Computed values

According to DFT-r2SCAN, Sr2BN2F (P4/nmm) has a magnetization M of 0.00 μB/atom. At the DFT-r2SCAN level, TcP3 (Pnma) shows a magnetization M of 0.00 μB/atom. According to r2SCANh, perovskite-type rubidium tantalate has an atomic volume of 13.0 A^3/atom. In the lab, RbTaO3 (C2/m) shows a volume of 16.53 Å³/atom (diffraction). At the DFT-r2SCAN level, orthorhombic CNV3 (No. 58) shows a calculated band-gap energy of 0.00 eV. At the DFT-PBE level, cubic Be2Fe (No. 227) shows a largest atomic magnetic moment of 1.86 μ_B, a magnetisation μ0M of 0.77 T, an abs((N_↑ − N_↓)/(N_↑ + N_↓)) at EF of 15 % and an energy advantage of parallel spin alignment over the best alternative arrangement of 62 meV per magnetic atom. Measurements on Be2Fe (P63/mmc) find a net moment of 0.647 μB/atom (at 5 K, by magnetisation measurements). According to r2SCAN+U, monoclinic ferrous oxide (FeO) (No. 12) has a ΔEf of -1.27 eV/atom. Experiment gives FeO (Fm-3m) a formation enthalpy of -272.2 kJ/mol (298 K). According to DFT-r2SCAN, CSc2Sn MAX phase has an atomic volume of 18.2 A^3/atom. According to DFT-PBE, hexagonal IrSn (No. 191) has an atomic volume of 20.3 A^3/atom. Experimentally, IrSn (P63/mmc) has a volume of 19.05 Å³/atom (diffraction). At the DFT-HSE06 level, tetragonal ordered Sr0.5Ca0.5O (No. 141) shows a calculated band-gap energy of 5.01 eV. According to DFT-r2SCAN, Tl4Pb3P4S15 (P1) has an atomic volume of 27.9 A^3/atom. According to DFT-r2SCAN, RbKVO3 (Cmcm) has a density of 3.61 g/cc and a cohesive energy Ec of 4.75 eV/atom. At the DFT-r2SCAN level, Cs3Au2F9 (C2/m) shows a calculated band-gap energy of 2.61 eV.